First-principles data

Task: estimate the TM result for AuBa2Sb in Fm-3m (+4.5% biaxial strain parallel to (001)).
Answer: volume 36.2 Å³/atom

Task: estimate the GGA-PBEsol result for rock-salt ZrN in Fm-3m (-1.6% biaxial strain in the (111) plane).
Answer: volume 11.6 Å³/atom
Measurements on unstrained ZrN (Fm-3m) find a volume of 11.99 Å³/atom (diffraction).

Task: estimate the SCAN+rVV10 result for InCuZr6 in Pm-3.
Answer: volume 20.9 Å³/atom

Task: estimate the LDA result for CrSe2 in P-3m1.
Answer: volume 18.3 Å³/atom

Task: estimate the r2SCAN+SOC result for Rh4SiP in R-3m.
Answer: volume 14.2 Å³/atom

Task: estimate the MS-B86bl result for Pt2Hf in I4/mmm.
Answer: volume 16.9 Å³/atom

Task: estimate the HSE result for rock salt CaSe.
Answer: volume 26.2 Å³/atom

Task: estimate the MS1 result for ZnAuAgMgCa in C2221.
Answer: volume 21.2 Å³/atom